Task: estimate the HSE06 result for Li₂TaNbO₆ (R3).
Answer: calculated band gap 4.81 eV

Task: estimate the HSE06@PBE result for the (11-20) surface of Li3AgPCl (R3m) (14.2 Å film).
Answer: calculated band gap 2.31 eV

Q: What does PBE give for ZrTiO4 (P21)?
A: The calculated band gap is 2.59 eV.
Measurements on ZrTiO4 (alloy, Pbcn) find a band gap of 3.65 eV (diffuse reflectance at room temperature).

Task: estimate the HSEsol result for TiZr₂SnS₈ (C2/m).
Answer: calculated band gap 0.17 eV

Task: estimate the PBE0@PBE result for the (001) face of KNaTe (Pnma) (thickness t = 9.4 Å).
Answer: calculated band gap 3.17 eV

Q: What does LDA give for the (100) face of RhCo (C2/m) (thickness t = 16.6 Å)?
A: The calculated band gap is 0.00 eV.

Task: estimate the PBEsol result for Rh₃Al (P6₃/mmc).
Answer: calculated band gap 0.00 eV

Q: What does PBE0@PBE give for the (001) surface of LaNbO4 (I41/a) (5.9 Å film)?
A: The calculated band gap is 7.07 eV.
Experimentally, bulk LaNbO4 (monoclinic fergusonite, C2/c) has a band gap of 4.35 eV (powder, UV-vis diffuse reflectance).

Q: What does mBJ give for Zn₃CdGe₂Si₂O₁₂ (P1)?
A: The calculated band gap is 4.24 eV.

Task: estimate the PBEsol result for the (11-20) face of CoNiAl (P3m1) (thickness t = 3.9 Å).
Answer: calculated band gap 0.00 eV

Q: What does r2SCAN give for CdZn₄Te₃Se₂ (Cm)?
A: The calculated band gap is 0.74 eV.

Task: estimate the HSE06 result for the (010) surface of Ge2STe (Cm) (11.9 Å film).
Answer: calculated band gap 1.09 eV